Simulation summary

Compound	Symmetry	Case	measured	Theory	Remark	Result
rhombohedral Rb4STe	R-3m	-	-	DFT (PBE)	-	average volume per atom 46.4 Å3/atom
PdCo5	P-6m2	-	-	AM05	-	DOS near E_F (about ±0.2 eV) 0.887 states/eV per atom; near-E_F spin polarization -62.91 %; highest spin moment of any atom 1.710 Bohr magnetons
Ru2Rh3CoAl6	Pmmm	-3% uniaxial strain along [001], other dimensions held	-	DFT (PBE)	-	computed E_g 0.00 eV
monoclinic HfZr2TiO8	Pm	-	-	DFT (PBE)	-	average volume per atom 20.2 Å3/atom
orthorhombic In2AlP2As	Imm2	-2% [010] uniaxial strain	-	DFT (PBEsol)	doubtful	total (electronic + ionic) dielectric constant 13.5
KCd4P3	R-3m	+1.5% biaxial strain in the (0001) plane	-	PET-OMAD-S (machine-learned potential)	-	strain energy 3.586 meV atom⁻¹; average in-plane stress (tensile positive) 1.571 GPa
W3MoTe8	P-6m2	-	-	rev-vdW-DF2	-	calculated density 9.001 g/cc; mean NN distance 2.742 Å; unit-cell parameter a 3.549 Å; unit-cell edge length c 28.21 Å; average distance from the Te site to its 3 nearest neighbors 2.742 Å
cubic SrZn13	Fm-3c	ε_biax = -2% in the (001) plane	unstrained SrZn13 (Fm-3c): volume 16.37 Å³/atom (diffraction)	MACE-MPA-0 (machine-learned potential)	-	average volume per atom 16.1 Å3/atom